GW (G0W0@PBEsol) gives ScGaN2 [#166] a computed smallest valence-to-conduction band gap at the same k-point of 4.097 eV.
In experiments on unstrained SnS2 (P-3m1), the smallest direct gap is 2.88 eV (optical measurement). HSE06@PBE predicts that berndtite (SnS2) [#164] ((0001)-plane biaxial strain: +0.75%) has a computed smallest valence-to-conduction band gap at the same k-point of 2.353 eV.